Simulation summary

At the r2SCAN level, VNb2TaC4 [Pmmm] shows an atomic volume of 10.7 A^3/atom.
According to PET-OMat-S (machine-learned potential), VPd3Se4 [P-43m, #215] has a longitudinal wave velocity of the polycrystalline aggregate of 2.882 km s⁻¹, a polycrystalline transverse sound velocity of 1.351 km s⁻¹ and a Debye temperature Θ_D from the average sound velocity of 153.2 K.
At the SCAN level, orthorhombic BaSi2 shows a theoretical E_g of 1.07 eV. When BaSi2 (Pnma) is measured, the band gap is 1.3 eV (orthorhombic BaSi2 type, 300 K, indirect).
According to r2SCAN, BaSr3Cu4Sb4 [C2/m] has a calculated density of 5.870 g/cm3, a mean nearest-neighbour distance of 2.886 Å, an a-axis length of 19.77 Å, a unit-cell edge length b of 4.532 Å, a lattice parameter c of 7.849 Å and a lattice parameter β (conventional cell) of 113.4 degrees.
According to PET-OMat-S (machine-learned potential), Hf6NiAl2 [P-62m, #189] (remark: without LO-TO splitting) has a highest-frequency Γ mode without LO–TO splitting of 294 cm⁻¹.
According to PBEsol, B8 BaO (remark: without LO-TO splitting) has a highest-frequency Γ mode without LO–TO splitting of 427 cm⁻¹. In experiments on BaO (Fm-3m), the highest zone-centre phonon is 146 cm⁻¹ (infrared TO mode).
At the HISS level, YPd2Al3 [P6/mmm, #191] shows an atomic volume of 17.4 A^3/atom.
According to PET-OMat-S (machine-learned potential), V3Mo2 [R-3m, #166] (remark: without LO-TO splitting) has a highest-frequency Γ mode without LO–TO splitting of 261 cm⁻¹.